At the DFT-HSE06 level, the (11-20) surface of YRhAl4Ge2 [R-3m] (8.2 Å film) (remark: doubtful: it includes the strain energy of another functional's geometry) shows a surface energy of 1.32 J/m2.

At the HISS level, a P substitutional on O (site 2 of 3) in Ba₆O₅F [C2/m] (1/15 substitution) shows an electronic DOS in a window of about ±0.4 eV centered on the Fermi energy of 0.146 states/eV per atom.

At the r2SCAN+D3(BJ)-ATM level, the (010) surface of CuP4 [P21/c] (7.3 Å film) shows a surface energy of 0.84 J/m2.

According to HISS, the (010) IrCo₅Al₆ surface [Cmmm] (6.1 Å slab) (remark: doubtful: it includes the strain energy of another functional's geometry) has a surface energy of 2.70 J/m2.

At the r2SCAN+SOC level, a K substitutional on Mo (site 1 of 2) in MoN [P6₃/mmc] (1/16 substitution) shows an electronic DOS in a window of about ±0.4 eV centered on the Fermi energy of 0.368 states/eV per atom.

At the SevenNet-l3i5 (machine-learned potential) level, a neutral missing Pt atom in YPtPdIn [P3̄m1] (32-site supercell, all Δμ = 0 relative to the elemental phases) shows an E_form of 1.60 eV.

According to DFT-HSE06, Pb₄Sn₂S₃Te₃ [P3m1] has a theoretical largest Eg near the Fermi energy of 0.477 eV and a theoretical gap between the highest occupied and lowest unoccupied levels of 0.477 eV.

At the HISS level, Zr4PdAu [P4/mmm] shows a volume of 20.6 A^3/atom.

At the v2-sregTM level, a Si substitutional on C (site 1 of 2) in Hf₄C₃O [Cmmm] (1/12 substitution) shows an electronic DOS in a window of about ±0.4 eV centered on the Fermi energy of 0.233 states/eV per atom.

At the TM level, an Al substitutional on Zn (site 1 of 4) in Hg₃Zn₄Te₇ [Cm] (1/12 substitution) (remark: doubtful: it includes the strain energy of another functional's geometry) shows an energy of substitution of 0.83 eV.

At the WC level, CsTl₂H₃F₆ [C2/m] shows a formation enthalpy of -2.02 eV atom⁻¹.

In the lab, undoped CaMoO4 (I41/a) shows a band gap of 3.87 eV (powder, optical band gap). At the DFT-HSE06 level, a Lu substitutional on Ca (site 1 of 2) in CaMoO₄ [C2/m] (1/4 substitution) shows a theoretical largest Eg near the Fermi energy of 3.438 eV, a theoretical gap between the highest occupied and lowest unoccupied levels of 1.147 eV, a net spin magnetisation per cell of 1 μB and a largest single-site spin moment (m_max) of 0.460 μB.

According to PBEsol+D3(BJ), the (010) BeZnTe₂ surface [Cm] (10.3 Å slab) has an electron affinity (EA) of 3.22 eV.

According to DFT-PBEsol, a neutral missing Co atom in ZrCoZn₄ [Pmma] (24-site supercell, all Δμ = 0 relative to the elemental phases) has an E_form of 0.18 eV.

According to DFT-HSE06, a neutral Sr antisite on the Ca site in Sr₃Ca₂Sb₃ [P6₃/mcm] (32-atom simulation cell) has an electronic DOS in a window of about ±0.4 eV centered on the Fermi energy of 0.239 states/eV per atom.

At the rVV10 level, a neutral missing Se atom in SbSeCl [P2₁/m] (24-site supercell, all Δμ = 0 relative to the elemental phases) shows an E_form of 1.20 eV.

At the DFT-r2SCAN level, a neutral Si-on-Pt antisite (site 4 of 4) in TiPt4Pd3Si8 [Pm] (32-atom cell) shows an average outward movement of the atoms coordinating the defect site of 0.012 Å and a maximum host-atom displacement Δr_max of 0.270 Å.

According to DFT-PBEsol, a neutral S vacancy (site 1 of 2) in AuSbS2 [P-1] (32-atom cell) has a theoretical largest Eg near the Fermi energy of 0.628 eV and a theoretical gap between the highest occupied and lowest unoccupied levels of 0.628 eV.

At the HSEsol level, the (101) Ta₄NbMo₅ surface [P4/mmm] (9.4 Å slab) (remark: doubtful: it includes the strain energy of another functional's geometry) shows a surface energy of 3.61 J/m2.

At the DFT-PBEsol level, a Li substitutional on Cu (6-fold site) in Ni₃Cu₃S₈ [R3̄m] (1/6 substitution) shows an electronic DOS in a window of about ±0.4 eV centered on the Fermi energy of 0.613 states/eV per atom.

According to MS-B86bl, the (112̄0) InAl₃As₂Sb₂ surface [P3m1] (8.5 Å slab) has an electron affinity (EA) of 3.64 eV.

At the DFT (LDA) level, a neutral missing In atom (site 3 of 3) in In₃GaAl₄As₈ [Cm] (32-atom simulation cell) (remark: doubtful: the moment doesn't fit the electron count, so bands are partly filled on this k-mesh) shows a theoretical largest Eg near the Fermi energy of 0.344 eV and a theoretical gap between the highest occupied and lowest unoccupied levels of 0.000 eV.

According to DFT-PBEsol, a neutral missing W atom (next to 2 Nb and 6 W) in NbW₅Mo₂ [C2/m] (24-site supercell, all Δμ = 0 relative to the elemental phases) has an E_form of 4.02 eV.

At the DFT-PBEsol level, a (100) film of Ti2C (about 10 Å thick, with Cr for the outermost Ti) shows a net magnetization of 0.40 μB per atom.